Crystal	Symmetry	System	Functional	Remark	Result	experiment
Si₂GeO₆	C222	-	DFT-LDA	doubtful	hole mass (harmonic mean over directions) 2.675 m_e	-
Y₃InN₄	R-3m	-	r2SCAN meta-GGA	-	bulk modulus 172 GPa	-
ordered Sn₀.₈₇₅Si₀.₁₂₅	P3m1	-	DFT (PBE)	-	bulk modulus 39 GPa	-
CoCuAl2	P4/mmm	at 5 GPa	DFT (PBE)	-	lattice constant a 2.858 Å; lattice constant c 5.921 Å; density 6.057 g/cm³; mean distance to the nearest neighbour 2.479 Å; shortest distance from Al to its first shell of neighbours 2.452 Å; longest distance from Al to its first shell of neighbours 3.144 Å	-
Ta₃Ti₂C₅	C2/m	-	WC	-	volume 10.7 Å³ per atom	-
PtIrGe2	Pmc21	+0.8% biaxial strain in the (001) plane	PET-OMat-S (machine-learned potential)	-	energy relative to the unstrained cell 1.340 meV/atom; mean in-plane stress, positive in tension 1.617 GPa	-
VOCl	-	isolated sheet, ε_biax = +2% in plane	SevenNet-l3i5 (machine-learned potential)	-	energy relative to the unstrained cell 6.717 meV/atom; mean in-plane stress, positive in tension 2.423 N/m	-
GaVC₂	P3m1	-	DFT (PBEsol)	-	lattice constant a 3.394 Å; density 5.095 g/cm³; mean distance to the nearest neighbour 1.948 Å; longest distance from Ga to its first shell of neighbours 2.100 Å	-
YAl₃N₄	Pmmm	-	DFT (PBEsol)	-	energy of formation -1.26 eV per atom	-
ordered Ga₀.₁₂₅Al₀.₈₇₅	P4/mmm	-	PET-OMAD-S (machine-learned potential)	-	bulk modulus 79 GPa	-
zinc blende CdS	F-43m	+1.5% (111) biaxial strain	SevenNet-l3i5 (machine-learned potential)	-	volume 26.6 Å³ per atom	unstrained CdS (F-43m): volume = 24.81 Å³/atom (diffraction)
NbRu₃O₈	Cmmm	at 4 GPa	DFT (PBEsol)	-	density of states within about 0.4 eV of the Fermi level 0.521 states/eV per atom	-
Fe₃B	Cmcm	-	DFT (PBE)	-	density of states within about 0.2 eV of the Fermi level 0.760 states/eV per atom; spin polarisation near the Fermi level -22.18 %; largest spin moment on one atom 2.353 μB	-
MnFePtNi	P4mm	-	DFT (PBEsol)	doubtful	net moment 0.00 μB per atom	-
BaSrZr2O6	Cmmm	-	HSE06@PBE	-	calculated band gap 5.05 eV	-
KMgP	P4/nmm	-1.5% biaxial strain in the (110) plane	DFT (PBE)	-	energy relative to the unstrained cell 2.527 meV/atom; mean in-plane stress, positive in tension -1.083 GPa	-